tetragonal Mn2Sb (P4/nmm), -0.8% biaxial strain in the (001) plane
functional: PBE
magnetic moment: 0.00 μB per atom
experimental value: Mn2Sb (P4/nmm): net moment = 0.58 μB/atom (roughly, on a bulk sample)

tetragonal RuMo (#123)
functional: PBEsol
volume per atom: 14.3 A^3/atom

monoclinic Pb$_{3}$CoAg$_{10}$O$_{12}$ (#5)
functional: PBE+U
heat of formation: -0.77 eV per atom

InAl3N4 (P3m1), at 10 GPa
functional: PBE0@PBE
calculated smallest direct gap: 3.409 eV

rhombohedral NbTaLi$_{2}$O$_{6}$ (#146), -3% uniaxial deformation along [0001], cell otherwise fixed
functional: HSE06@PBE
calculated smallest direct gap: 5.653 eV

rhombohedral GaIn$_{4}$P$_{2}$As$_{3}$ (#160)
functional: PET-MAD-S 1.6 (machine-learned potential)
volume per atom: 26.2 A^3/atom

rhombohedral Sn$_{2}$CdMgO$_{6}$ (#146), -0.75% (10$\bar{1}$0) biaxial strain
functional: PBEsol+D3
harmonic mean of the directional hole effective masses: 2.164 m_e

Co (Fm-3m)
functional: r²SCAN
bulk modulus B: 206 GPa
experimental value: bulk modulus = 187 GPa (fcc)